[DFT-PBE] double perovskite NbO₆Sr₂Yb: lattice constant a = 5.828 Å, lattice constant b = 5.886 Å, lattice constant c = 10.086 Å, cell angle β = 125.07 degrees; vs observed: a = 5.79, b = 5.817 Å (295 K, neutron powder diffraction, on the paper's own axes)
[revPBE] rock-salt NaBr (space group Fm-3m): highest phonon at Γ with LO-TO splitting = 186 cm⁻¹, LO phonon at Γ = 186 cm⁻¹; vs observed: zone-centre LO phonon = 202 cm⁻¹ (NaCl type, infrared reflection analysis)
[DFT-HSE06] orthorhombic AgCs₂S₄V (space group Fddd), r2SCAN+rVV10 optimized structure: calculated band gap = 2.41 eV
[vdW-DF3-opt2] rhombohedral tetraboron carbide: longitudinal speed of sound = 13.6 km/s, transverse speed of sound = 8.38 km/s, Debye temperature = 1409 K; vs observed: longitudinal speed of sound = 13.89 km/s (ceramic, hot pressed, 97% purity, 99% dense, average of seven samples, ultrasonic pulse-echo), transverse speed of sound = 8.7 km/s (ceramic, hot-pressed, 99.5% dense), Debye temperature = 1480 K (polycrystal, from elastic constants, ultrasonic pulse-echo overlap)
[BLYP] spinel ZnGa2O4 (space group Fd-3m) (remark: of the electrons alone, at long wavelengths): refractive index = 2.07, birefringence = 0.000; vs observed: refractive index = 1.91 (spectroscopic ellipsometry)
[HSEsol] brown phase BaCuNd₂O₅ (remark: 4f moments left out): net magnetic moment = 0.11 μB/atom
[HSEsol] Cu2O(SO4) (space group C2/m): calculated band gap = 3.37 eV
[DFT-PBE] orthorhombic B₃Ni₄ (space group Pnma): lattice constant a = 11.965 Å, lattice constant b = 3.001 Å, lattice constant c = 6.581 Å; vs observed: a = 11.954, b = 2.982, c = 6.568 Å (diffraction, on the paper's own axes)
[DFT-HSE06] cubic CuY (space group Pm3̄m): formation energy = -0.22 eV/atom; vs observed: formation enthalpy = -39 kJ/mol
[DFT-HSE06] monoclinic chromous sulfide: calculated least direct gap = 2.12 eV
[DFT-r2SCAN] Nb2AlC MAX phase (space group P63/mmc): lattice constant c = 13.938 Å; vs observed: c = 13.88 Å (211 MAX, powder)
[r²SCANh] chalcopyrite cadmium tin diarsenide: calculated least direct gap = 0.36 eV; vs observed: band gap = 0.26 eV
[RPBE, under hydrostatic pressure] chalcopyrite zinc germanium diphosphide (space group I4̄2d): bulk modulus = 68 GPa; vs observed: bulk modulus = 79 GPa (energy-dispersive x-ray diffraction in a diamond anvil cell)
[PBE+D3] barite (barium sulphate): elastic constant C33 = 104 GPa, elastic constant C44 = 5.0 GPa, elastic constant C66 = 21.6 GPa
[rVV10] A15 IrV₃: volume = 13.9 Å³/atom; vs observed: volume = 13.70 Å³/atom (diffraction)
[revTPSS] monoclinic copper monoxide (space group C2/c) (remark: the same as without the splitting, since it is a metal in revTPSS): highest phonon at Γ with LO-TO splitting = 549 cm⁻¹